Simulation summary

BiB3O6 (space group C2)
functional: HSE06
computed minimum vertical gap between the valence and conduction bands: 5.84 eV

MgCd2BeS4 (space group Pmn21)
functional: HSE06
computed minimum vertical gap between the valence and conduction bands: 3.26 eV
computed electronic band gap E_g with SOC included: 3.26 eV
calculated density: 3.73 g/cm3
E_compound − E_competing phases: 37 meV/atom

Ti2GeSeS4 (space group P21/m)
functional: HSE06
computed minimum vertical gap between the valence and conduction bands: 0.43 eV
computed electronic band gap E_g with SOC included: 0.32 eV
calculated density: 3.31 g/cm3
E_compound − E_competing phases: 19 meV/atom

half-Heusler ZrPtPb
functional: HSE06
computed minimum vertical gap between the valence and conduction bands: 2.05 eV
computed electronic band gap E_g with SOC included: 0.98 eV

Ca2CdO3 (space group P-3m1)
functional: HSE06
computed minimum vertical gap between the valence and conduction bands: 4.27 eV
computed electronic band gap E_g with SOC included: 3.97 eV

InAlP2 (space group Cm)
functional: HSE06
computed minimum vertical gap between the valence and conduction bands: 2.36 eV
measured: Al0.5In0.5P (alloy, F-43m): smallest direct gap 2.69 eV (film, 5 K)

AgGaTe2 (space group Pna21)
functional: HSE06
computed minimum vertical gap between the valence and conduction bands: 1.35 eV
measured: AgGaTe2 (chalcopyrite, I-42d): band gap 1.32 eV (298 K, direct)

V2O5 (space group P4/n)
functional: HSE06
computed minimum vertical gap between the valence and conduction bands: 2.41 eV
calculated density: 3.09 g/cm3
E_compound − E_competing phases: -39 meV/atom
measured: V2O5 (Pmmn): smallest direct gap 2.3 eV (powder, diffuse reflectance), density 3.357 g/cm³

YPtSb (space group F-43m)
functional: HSE06
computed minimum vertical gap between the valence and conduction bands: 0.89 eV
measured: band gap 0.16 eV (high-temperature resistivity)

RbSiF5 (space group P212121)
functional: HSE06
computed minimum vertical gap between the valence and conduction bands: 9.84 eV

Zn3GaS4Cl (space group I-4)
functional: HSE06
computed minimum vertical gap between the valence and conduction bands: 3.15 eV

YPtSbO6 (space group P-31c)
functional: HSE06
computed minimum vertical gap between the valence and conduction bands: 4.24 eV

Te6S3O20 (space group Pm)
functional: HSE06
computed minimum vertical gap between the valence and conduction bands: 3.51 eV

LiBiO3 (space group Pnna)
functional: HSE06
computed minimum vertical gap between the valence and conduction bands: 2.45 eV
computed electronic band gap E_g with SOC included: 2.49 eV
calculated density: 7.24 g/cm3
E_compound − E_competing phases: 27 meV/atom
measured: LiBiO3 (Pccn): optical gap 1.7 eV (diffuse reflectance), optical gap 1.8 eV (diffuse reflectance)

YPtNbO6 (space group Pna21)
functional: HSE06
computed minimum vertical gap between the valence and conduction bands: 2.84 eV

Sr2LaAlO5 (space group Fmmm)
functional: HSE06
computed minimum vertical gap between the valence and conduction bands: 5.11 eV
calculated density: 5.43 g/cm3
E_compound − E_competing phases: 29 meV/atom

Lu8O11 (space group P1)
functional: HSE06
computed minimum vertical gap between the valence and conduction bands: 1.60 eV

BiNb3O10 (space group P-1)
functional: HSE06
computed minimum vertical gap between the valence and conduction bands: 2.86 eV

BiInF6 (space group Pmc21)
functional: HSE06
computed minimum vertical gap between the valence and conduction bands: 4.81 eV
computed electronic band gap E_g with SOC included: 4.59 eV

Tl2Ti2O5 (space group C2/m)
functional: HSE06
computed minimum vertical gap between the valence and conduction bands: 3.37 eV
computed electronic band gap E_g with SOC included: 3.23 eV

MnH4P2O6 (space group C2/c)
functional: r2SCAN+U+rVV10
computed minimum vertical gap between the valence and conduction bands: 5.53 eV

Sr3SiO (space group Pnma)
functional: r2SCAN
computed minimum vertical gap between the valence and conduction bands: 0.55 eV
computed electronic band gap E_g with SOC included: 0.55 eV
measured: band gap 0.84 eV (powder, diffuse reflectance)

Al(NH3)PO4 (space group P3)
functional: HSE06
computed minimum vertical gap between the valence and conduction bands: 7.09 eV

CdI2-type SnSe2
functional: HSE06
computed minimum vertical gap between the valence and conduction bands: 1.84 eV
computed electronic band gap E_g with SOC included: 1.21 eV
measured: smallest direct gap 1.97 eV (CdI2 type, single crystal, 77 K, allowed direct transitions, optical absorption edge), band gap 1.2 eV (300 K, optical absorption)

CsNaLu2Te4 (space group R-3m)
functional: HSE06
computed minimum vertical gap between the valence and conduction bands: 2.66 eV
computed electronic band gap E_g with SOC included: 1.54 eV

MgB2C2 (space group Pmc21)
functional: HSE06
computed minimum vertical gap between the valence and conduction bands: 1.31 eV

CaAl2SiC3 (space group P63mc)
functional: HSE06
computed minimum vertical gap between the valence and conduction bands: 2.47 eV

Ir3OsSb3Te2S3 (space group R3)
functional: HSE06
computed minimum vertical gap between the valence and conduction bands: 1.88 eV
computed electronic band gap E_g with SOC included: 1.30 eV

BaAg2GeS4 (space group I222)
functional: r2SCAN
computed minimum vertical gap between the valence and conduction bands: 1.15 eV

Zn2SnSiP4 (space group I-4)
functional: HSE06
computed minimum vertical gap between the valence and conduction bands: 2.17 eV
computed electronic band gap E_g with SOC included: 1.92 eV

Mg3Ta4O12F2 (space group C2/c)
functional: HSE06
computed minimum vertical gap between the valence and conduction bands: 5.90 eV
computed electronic band gap E_g with SOC included: 5.77 eV

Ge2As2Te5 (space group P-3m1)
functional: HSE06
computed minimum vertical gap between the valence and conduction bands: 0.60 eV